formula & symmetry & case & method & remark & result & experimental value \\
\hline
Zr2SSe3 & P-3m1 & P-3m1 order with 25% unlike pairs & GFN1-xTB (tight binding) & doubtful: it relaxed to a cell whose proportions differ from the given one's by over 8% & Voigt–Reuss–Hill shear modulus 16.26 GPa; isotropic Young's modulus in the Voigt–Reuss–Hill (VRH) scheme 43.16 GPa; highest Gamma-point phonon wavenumber of the calculated cell 254.8 cm^-1; total-energy difference E − E(ordered P3m1) -0.197 meV per atom & - \\
Ga$_{3}$AlPBi$_{3}$ & Cm, No. 8 & - & PBE & - & mass per unit volume 6.206 g/cm³; average nearest-neighbor distance 2.587 angstrom; lattice parameter along the a axis 14.52 angstrom; lattice parameter b 4.387 angstrom; lattice constant c 7.625 angstrom; β (conventional cell) 100.0 deg & - \\
BaSn$_{2}$PAs & P4mm, No. 99 & at 3 GPa & PBEsol & doubtful & DOS within ~0.2 eV of E$_{F}$ 0.402 states/eV per atom & - \\
Zr$_{3}$Si$_{3}$N$_{8}$ & R$\bar{3}$m, No. 166 & - & PBE & - & mass per unit volume 4.967 g/cm³; average nearest-neighbor distance 1.908 angstrom; lattice parameter along the a axis 6.061 angstrom; lattice constant c 14.81 angstrom; Zr-site bond length averaged over the 6 nearest neighbours 2.185 angstrom & - \\
LiCaVF$_{6}$ & P$\bar{3}$1c, No. 163 & in the LiCaInF$_{6}$ lattice & PBE+U & - & magnetization M 0.22 Bohr magnetons per atom & - \\
GaB$_{12}$C$_{2}$ & R$\bar{3}$m, No. 166 & - & PET-OMAD-S (machine-learned potential) & - & formation energy -0.01 eV per atom & - \\
W2MoS9 & Cmmm & - & PET-MAD-S 1.6 (machine-learned potential) & - & Voigt–Reuss–Hill shear modulus 37.72 GPa; isotropic Young's modulus in the Voigt–Reuss–Hill (VRH) scheme 97.55 GPa; isotropic Poisson ratio (VRH) 0.293; v$_{L}$ (polycrystal) 5.812 km/s; transverse elastic wave velocity in the polycrystal 3.145 km/s; θ$_{D}$^el 347.1 K & - \\
TlKMnF$_{4}$ & I4mm, No. 107 & - & HSE06 & - & calculated bandgap energy 3.29 eV & - \\
Cu$_{2}$Tl$_{2}$SSe$_{3}$ & C2, No. 5 & - & PET-OMat-S (machine-learned potential) & - & atomic volume 25.6 Å^3/atom & - \\
HfZrSi$_{2}$O$_{8}$ & I$\bar{4}$m2, No. 119 & at 3 GPa & PBEsol & without LO-TO splitting & ω$_{max}$(Γ) 1018 cm^-1 & HfZrSi2O8 (alloy, I41/amd) at ambient pressure: highest zone-centre phonon = 1014 cm⁻¹ (Raman spectroscopy) \\
HfZr$_{2}$TiSe$_{8}$ & Pmm2, No. 25 & - & rSCAN & doubtful: it includes the strain energy of another functional's geometry & formation energy -1.08 eV per atom & - \\
Se & P3121 & +1% biaxial strain in the (0001) plane & PBE+D3(BJ) & - & energy difference ΔE with respect to the unstrained lattice 0.351 meV per atom; mean in-plane stress σ$_{∥}$ (positive = tensile) 0.288 GPa & - \\
HfSeO & - & ultrathin sheet, ε$_{biax}$ = +1% in plane & r2SCAN & without LO-TO splitting & ω$_{max}$(Γ) 455 cm^-1 & - \\
Cd2STe & P3m1 & - & HSE06 & - & calculated minimum vertical band gap 0.875 eV & - \\
Sc2Fe5C4 & Pbam & - & PBE & - & formation energy -0.05 eV per atom & - \\
WMoSe$_{4}$ & P$\bar{6}$m2, No. 187 & -1% isotropic strain within the (0001) plane & PET-MAD-S 1.6+D3(BJ) (machine-learned potential) & - & energy difference ΔE with respect to the unstrained lattice 2.715 meV per atom; mean in-plane stress σ$_{∥}$ (positive = tensile) -2.130 GPa & - \\
Pt3Pb2TeS & R3m & -0.5% uniaxial strain along [0001] & PBE & - & atomic volume 23.8 Å^3/atom & - \\
CoPt$_{3}$Ge$_{4}$ & Pm, No. 6 & biaxially strained by +1.6% in the (010) plane, cell otherwise fixed & MACE-MPA-0 (machine-learned potential) & - & energy difference ΔE with respect to the unstrained lattice 8.145 meV per atom; mean in-plane stress σ$_{∥}$ (positive = tensile) 4.887 GPa & - \\
NbNiSi & F$\bar{4}$3m, No. 216 & - & PBE & without LO-TO splitting & ω$_{max}$(Γ) 294 cm^-1 & - \\
titanium(IV) oxide & Fd$\bar{3}$m, No. 227 & -1.5% isotropic strain within the (001) plane & PBE & without LO-TO splitting & ω$_{max}$(Γ) 979 cm^-1 & unstrained TiO2 (rutile, P42/mnm): highest zone-centre phonon = 826 cm⁻¹ (Raman) \\
VBrCl & Cm, No. 8 & at 0.5 GPa & LDA & - & magnetization M 0.00 Bohr magnetons per atom & - \\
TiSnS4 & P3m1 & - & SevenNet-0+D3(BJ) (machine-learned potential) & without LO-TO splitting & ω$_{max}$(Γ) 340 cm^-1 & - \\
InAlN2 & Pmc21 & - & PBEsol & - & lattice parameter along the a axis 3.295 angstrom; lattice parameter b 5.759 angstrom; lattice constant c 5.376 angstrom; mass per unit volume 5.528 g/cm³; average nearest-neighbor distance 1.958 angstrom & - \\
Ba2SrHf3O9 & Amm2 & on the lattice of Ba2SrTi3O9 & PBE & - & calculated minimum vertical band gap 4.002 eV & - \\